First-principles data

Task: estimate the the RPA on formation and cohesion (on r²SCAN's orbitals) result for In2AlAs3 (I-4m2) (remark: from fcc In and grey As).
Answer: RPA formation energy -0.42 eV/atom

Q: What does LDA give for Ti2Ni-type CoHf2?
A: The incompressibility is 152 GPa.

Task: estimate the r2SCAN result for FeNi3Al2 (P-3m1).
Answer: mass density 6.80 g/cm^3, decomposition energy ΔEd (compound minus competing phases) 25 meV/atom, cohesive energy (E_coh) 4.77 eV/atom and density of states at the Fermi energy 0.62 per eV per atom

Task: estimate the r2SCAN result for the (001) AsCuSe surface (Pbcn, orthorhombic).
Answer: E_surf 0.39 J/m²

Measurements on WP (Pnma) find a volume of 14.39 Å³/atom (diffraction).
Task: estimate the r2SCAN result for MnP-type tungsten phosphide (Pnma, orthorhombic).
Answer: mean atomic volume 14.5 Å^3/atom

Task: estimate the r²SCAN+rVV10 result for Cd3Se2S (P3m1).
Answer: E_form -0.74 eV/atom

Q: What does the RPA on formation and cohesion (on r²SCAN's orbitals) give for Ba2HfO4 (I4/mmm, tetragonal)?
A: The RPA cohesive energy is 6.27 eV/atom and the RPA formation energy is -3.45 eV/atom.

Task: estimate the PBEsol+DMFT at 600 K with a fixed double counting, paramagnetic result for GaMn7N2 (P4/mmm, tetragonal).
Answer: paramagnetic DMFT band gap 0.0 eV, largest DMFT instantaneous local moment m_inst along the spin quantisation axis 4.01 Bohr magnetons and largest long-time local moment (z component, paramagnetic DMFT) 3.91 Bohr magnetons

Task: estimate the r2SCAN result for the (101) O10Sr4Zr3 surface (I4/mmm, tetragonal) (remark: perhaps lowered by a distortion).
Answer: E_surf 1.05 J/m²

Task: estimate the the RPA on formation and cohesion (on r²SCAN's orbitals) result for Cu4GaSn (Cmcm, orthorhombic) (remark: from white Sn).
Answer: RPA formation energy -0.099 eV/atom

Task: estimate the diffusion Monte Carlo on cohesion (with LDA's fixed nodes, against r²SCAN) result for rock-salt MgSe (Fm-3m).
Answer: DMC correction to E_coh -0.05 eV/atom

Task: estimate the r2SCAN result for the (10-10) hexagonal Fe3Ge surface.
Answer: E_vac − EF 4.65 eV

Task: estimate the r2SCAN result for B2Ba2MgO6 (R-3m, rhombohedral).
Answer: mass density 5.05 g/cm^3, decomposition energy ΔEd (compound minus competing phases) -32 meV/atom and cohesive energy (E_coh) 6.22 eV/atom

Task: estimate the r2SCAN result for Nb2O6Ta (P4_2/mnm, tetragonal).
Answer: mean atomic volume 11.9 Å^3/atom

Task: estimate the r²SCAN+U result for the (120) FeO3Tl surface (Pnma, orthorhombic).
Answer: E_surf 1.09 J/m²

Task: estimate the HSE06 result for ordered Mg0.75Zn0.25O (Cm, monoclinic).
Answer: calculated minimum direct band gap 4.32 eV